{"compound": "iron pyrite (FeS2)", "method": "AM05", "a-axis lattice constant [Å]": 5.314, "measured": "a = 5.417 Å (pyrite)"}
{"compound": "Li2GeO3", "space_group": "Cmc21", "method": "PBE+D3", "a-axis lattice constant [Å]": 9.569, "unit-cell parameter b [Å]": 5.445, "c-axis lattice parameter [Å]": 4.872, "measured": "a = 9.634, b = 5.481, c = 4.843 Å (diffraction, on the paper's own axes)"}
{"compound": "magnesiochromite (magnesium chromite)", "method": "rev-vdW-DF2", "a-axis lattice constant [Å]": 8.342, "measured": "a = 8.333 Å (picrochromite, spinel, 299 K, X-ray diffraction)"}
{"compound": "Pd(IO3)2", "space_group": "Pbca", "method": "RPBE", "remark": "it relaxed far from the starting structure", "a-axis lattice constant [Å]": 6.930, "unit-cell parameter b [Å]": 7.248, "c-axis lattice parameter [Å]": 15.259, "measured": "a = 5.839, b = 6.037, c = 15.071 Å (293 K, diffraction, on the paper's own axes)"}
{"compound": "corundum-type vanadium(III) oxide", "space_group": "R-3c", "method": "vdW-DF2", "a-axis lattice constant [Å]": 5.027, "c-axis lattice parameter [Å]": 14.406, "measured": "a = 4.942, c = 13.99 Å (diffraction)"}
{"compound": "ErSi (erbium monosilicide)", "space_group": "Cmcm", "method": "revPBE", "a-axis lattice constant [Å]": 4.256, "unit-cell parameter b [Å]": 10.499, "c-axis lattice parameter [Å]": 3.823, "measured": "a = 4.195, b = 10.353, c = 3.779 Å (diffraction, on the paper's own axes)"}
{"compound": "Rh2Si", "space_group": "Pnma", "method": "PBE0", "a-axis lattice constant [Å]": 5.403, "unit-cell parameter b [Å]": 3.921, "c-axis lattice parameter [Å]": 7.330, "measured": "a = 5.41, b = 3.93, c = 7.38 Å (X-ray diffraction, on the paper's own axes)"}
{"compound": "CaFe4Sb12 skutterudite", "method": "HSEsol", "a-axis lattice constant [Å]": 9.130, "measured": "a = 9.162 Å (filled skutterudite)"}
{"compound": "rock-salt silver(I) bromide", "space_group": "Fm-3m", "method": "revTPSS", "a-axis lattice constant [Å]": 5.748, "measured": "a = 5.77 Å (sodium chloride structure, 298 K)"}
{"compound": "inverse spinel copper(II) ferrite", "space_group": "Imma", "method": "LDA", "a-axis lattice constant [Å]": 5.467, "unit-cell parameter b [Å]": 5.638, "c-axis lattice parameter [Å]": 8.447}
{"compound": "Yb", "space_group": "Fm-3m", "method": "r2SCAN0", "a-axis lattice constant [Å]": 5.580, "measured": "a = 5.46 Å (fcc, 298 K)"}
{"compound": "alpha-quartz-type gallium orthoarsenate", "space_group": "P3_121", "method": "rev-vdW-DF2", "a-axis lattice constant [Å]": 4.990, "c-axis lattice parameter [Å]": 11.518, "measured": "a = 5 Å (low quartz type)"}
{"compound": "defect chalcopyrite mercury thiogallate", "space_group": "I-4", "method": "rev-vdW-DF2", "a-axis lattice constant [Å]": 5.558, "c-axis lattice parameter [Å]": 10.301, "measured": "a = 5.5 Å"}
{"compound": "TbN (terbium mononitride)", "space_group": "Fm-3m", "method": "r2SCAN0", "a-axis lattice constant [Å]": 4.915, "measured": "a = 4.92 Å"}
{"compound": "grossular garnet Ca3Al2Si3O12", "method": "r2SCAN0", "a-axis lattice constant [Å]": 11.786, "measured": "a = 11.84 Å (garnet)"}
{"compound": "B2 YIr", "method": "r2SCAN+D4", "a-axis lattice constant [Å]": 3.406, "measured": "a = 3.4 Å (diffraction)"}
{"compound": "antifluorite sodium telluride", "method": "HSE06", "a-axis lattice constant [Å]": 7.294, "measured": "a = 7.329 Å (antifluorite)"}
{"compound": "FeB-type zirconium monosilicide", "method": "PBE+D3", "a-axis lattice constant [Å]": 6.931, "unit-cell parameter b [Å]": 3.760, "c-axis lattice parameter [Å]": 5.269, "measured": "a = 6.993, b = 3.784, c = 5.3 Å (powder, Debye-Scherrer XRD, on the paper's own axes)"}
{"compound": "Cs2Hg3I8", "space_group": "Cm", "method": "PBEsol", "a-axis lattice constant [Å]": 7.341, "unit-cell parameter b [Å]": 21.870, "c-axis lattice parameter [Å]": 7.699, "lattice parameter β [deg]": 109.63}
{"compound": "K2Mo2O7 (potassium dimolybdate)", "space_group": "P-1", "method": "PBE", "a-axis lattice constant [Å]": 7.097, "unit-cell parameter b [Å]": 7.394, "c-axis lattice parameter [Å]": 7.732, "lattice angle α [deg]": 81.11, "lattice parameter β [deg]": 69.51, "unit-cell parameter γ [deg]": 86.05}
{"compound": "BaMn2P2", "space_group": "I4/mmm", "method": "rVV10", "a-axis lattice constant [Å]": 3.815, "c-axis lattice parameter [Å]": 12.950, "measured": "a = 4.038, c = 13.065 Å (ThCr2Si2-type tetragonal, 300 K, powder XRD)"}
{"compound": "ferroelectric tin hypothiodiphosphate", "method": "vdW-DF2", "a-axis lattice constant [Å]": 6.892, "unit-cell parameter b [Å]": 7.771, "c-axis lattice parameter [Å]": 11.939, "lattice parameter β [deg]": 123.86, "measured": "a = 6.523 Å (293 K, X-ray powder diffraction, on the paper's own axes)"}
{"compound": "Hg3AsS4Br", "space_group": "P6_3mc", "method": "RPBE", "remark": "it relaxed far from the starting structure", "a-axis lattice constant [Å]": 7.633, "c-axis lattice parameter [Å]": 13.320, "measured": "a = 7.43, c = 9.364 Å (hexagonal)"}
{"compound": "CsDyCdSe3", "space_group": "Cmcm", "method": "LAK", "a-axis lattice constant [Å]": 4.332, "unit-cell parameter b [Å]": 16.155, "c-axis lattice parameter [Å]": 11.302, "measured": "a = 4.242, b = 15.827, c = 11.083 Å (153 K, diffraction, on the paper's own axes)"}
{"compound": "LaRu4Sb12", "space_group": "Im-3", "method": "PBE", "a-axis lattice constant [Å]": 9.392, "measured": "a = 9.27 Å (filled skutterudite)"}
{"compound": "YVO4", "space_group": "I41/amd", "method": "PBE", "a-axis lattice constant [Å]": 7.191, "c-axis lattice parameter [Å]": 6.312, "measured": "a = 7.119, c = 6.293 Å (zircon type, X-ray diffraction)"}
{"compound": "Cs2HgSn3S8", "space_group": "P2_12_12_1", "method": "r2SCAN", "a-axis lattice constant [Å]": 7.782, "unit-cell parameter b [Å]": 12.748, "c-axis lattice parameter [Å]": 18.138, "measured": "a = 7.667, b = 12.341, c = 17.901 Å (293 K, diffraction, on the paper's own axes)"}
{"compound": "K2WO4 (dipotassium tungstate)", "space_group": "C2/m", "method": "RPBE", "a-axis lattice constant [Å]": 12.840, "unit-cell parameter b [Å]": 6.465, "c-axis lattice parameter [Å]": 7.893, "lattice parameter β [deg]": 116.10, "measured": "a = 12.39, b = 6.105, c = 7.56 Å (crystal structure determination, on the paper's own axes)"}
{"compound": "NaH (sodium hydride)", "space_group": "Fm-3m", "method": "r2SCAN0", "a-axis lattice constant [Å]": 4.783, "measured": "a = 4.88 Å (rock salt, X-ray diffraction)"}
{"compound": "Pt", "space_group": "Fm-3m", "method": "r2SCAN+D4", "a-axis lattice constant [Å]": 3.930, "measured": "a = 3.924 Å (291 K, X-ray diffraction)"}
{"compound": "UAs2 (uranium diarsenide)", "space_group": "P4/nmm", "method": "r2SCAN+rVV10", "a-axis lattice constant [Å]": 3.972, "c-axis lattice parameter [Å]": 8.202, "measured": "a = 3.954, c = 8.116 Å (diffraction)"}
{"compound": "BiO(IO3) (bismuth oxide iodate)", "space_group": "Pca2_1", "method": "PBE", "a-axis lattice constant [Å]": 5.724, "unit-cell parameter b [Å]": 11.296, "c-axis lattice parameter [Å]": 5.801, "measured": "a = 5.658, b = 11.039, c = 5.748 Å (296 K, diffraction, on the paper's own axes)"}